First-principles data

formula	symmetry	case	method	remark	result	experiment
Sn2BiSbS5	R3m	-	SOGGA	-	density of states within about 0.2 eV of the Fermi level 0.115 states/eV per atom	-
Ag2HgGeS3Se	Cm	-	HSE06	-	volume 24.1 Å³/atom	-
Ca3SeC3	P-6m2	+2% biaxial strain in the (0001) plane, other dimensions held	HSE06	-	mean distance to the nearest neighbour 2.151 Å; shortest distance from C to its first shell of neighbours 1.328 Å; longest distance from C to its first shell of neighbours 1.328 Å	-
Rb2NaLiSe2	P-4m2	-	WC	-	lowest optical phonon at the zone centre (negative if imaginary) 60.33 cm⁻¹	-
elpasolite Cs2KCuF6	-	(111) in-plane biaxial strain of -0.8%	GW (G0W0@HSE06)	-	theoretical band gap 6.62 eV	-
NiAuSn4	P4/mmm	-	SevenNet-l3i5 (machine-learned potential)	without LO-TO splitting	highest zone-center phonon frequency 114 cm-1	-
Au2Ga2P2SbAs	P2	-	PBEsol	-	elastic Debye temperature 206.3 K	-
NaInZrF6	P312	lattice parameters set to NaInTiF6 values	PBEsol	-	lowest optical phonon at the zone centre (negative if imaginary) 34.62 cm⁻¹; mean electronic relative permittivity 2.577; long-wavelength refractive index (mean over directions) 1.605; birefringence (extraordinary less ordinary index) 0.030	-
Na3LiSr2Se4	Cm	-	HSE06	-	bulk modulus 31 GPa	-
LiAlTe2	P-3m1	-	r2SCAN	-	volume 24.3 Å³/atom	-
Sc2RhZn3	R-3m	-	PET-OMat-S (machine-learned potential)	-	elastic constant C44 57.42 GPa; Poisson's ratio (Hill average) 0.310; longitudinal speed of sound in a polycrystal 5.006 km/s; transverse speed of sound in a polycrystal 2.625 km/s; elastic Debye temperature 342.2 K	-
Li2SiSe3	Cc	-	AM05	-	formation energy -0.88 eV/atom	-
Mg2Y3Sn	P-3m1	-	PBEsol	-	volume 25.8 Å³/atom	-
2H-TaS2	P63/mmc	+1.5% uniaxial strain along [1-100]	rVV10	-	lowest optical phonon at the zone centre (negative if imaginary) 24.70 cm⁻¹	-
Mg2ZnO3	I4/mmm	+1.2% uniaxial strain along [110]	PBE0	-	theoretical smallest direct gap 5.835 eV	-
BaSr4	R-3m	-	PBEsol	doubtful	phonon-limited resistivity at 300 K 47.5 μΩ cm	-
CaLaLiS3	C2/m	-	r2SCAN	-	mean distance from the La site to its 6 nearest neighbours 2.872 Å	-
Sr3CaGa2	P4/mmm	-	HSE06	-	theoretical band gap 0.00 eV	-
Rb2HgSnTe4	I-42m	-	PBEsol	-	elastic constant C33 40.90 GPa; elastic constant C44 5.37 GPa; Poisson's ratio (Hill average) 0.297; longitudinal speed of sound in a polycrystal 2.190 km/s; transverse speed of sound in a polycrystal 1.176 km/s; elastic Debye temperature 119.3 K	-
LaCuAlSi2	I-4m2	-	r2SCAN	-	resistivity times mean free path, ρλ (along c) 8.322 10⁻¹⁶ Ω m²	-
Ca4Bi2O	I4/mmm	+4.5% shear strain between [001] and [110]	r2SCAN	-	theoretical band gap 1.08 eV	-
WMoSi2	Imm2	-	r2SCAN	-	volume 14.8 Å³/atom	-
BeCd2ZnSe4	R3m	-	PBEsol	-	formation energy -0.57 eV/atom	-
SrO2	Cmcm	uniaxial [001] strain of +1.5%	r2SCAN	-	longest distance from O to its first shell of neighbours 1.495 Å; mean transverse strain -0.350 %	-
L12 Ni3Fe	Pm-3m	+2.4% biaxial strain in the (001) plane	optB88-vdW	-	net magnetic moment 1.16 μB/atom	unstrained Ni3Fe (Cu3Au type, Pm-3m): saturation moment per atom = 1.2 μB (0 K, ordered state)
MgGa3	Pm-3m	-	PBEsol	-	density of states within about 0.2 eV of the Fermi level 0.351 states/eV per atom; mean Fermi velocity 12.54 10⁵ m/s; shear modulus (Hill average) 14.41 GPa; Young's modulus (Hill average) 39.96 GPa; elastic constant C11 76.82 GPa; elastic constant C12 50.06 GPa	-
ScAlN2	R-3m	(0001) biaxial strain, ε∥ = +3%, ε⊥ = 0	r2SCAN-L	-	energy relative to the unstrained cell 29.77 meV/atom; mean in-plane stress, positive in tension 15.97 GPa	-
MnCo2Sn	Fm-3m	+1.5% uniaxial strain along [110]	PBEsol	without LO-TO splitting	highest zone-center phonon frequency 253 cm-1	-
TiRhPtAu	Pmmm	-	r2SCAN	-	formation energy -0.66 eV/atom	-
LaSe2	Immm	+1.5% biaxial strain in the (010) plane	r2SCAN	-	theoretical smallest direct gap 1.699 eV	-
face-centered cubic Au	-	-	vdW-DF3-opt2	-	volume 17.5 Å³/atom	volume = 16.88 Å³/atom (293 K, diffraction)
zinc-blende AlP	F-43m	-	r2SCAN	-	lattice constant a 5.479 Å; density 2.341 g/cm³; mean distance to the nearest neighbour 2.372 Å; shortest distance from Al to its first shell of neighbours 2.372 Å; longest distance from Al to its first shell of neighbours 2.372 Å	a = 5.467 Å, density = 2.4 g/cm³ (cubic, 300 K)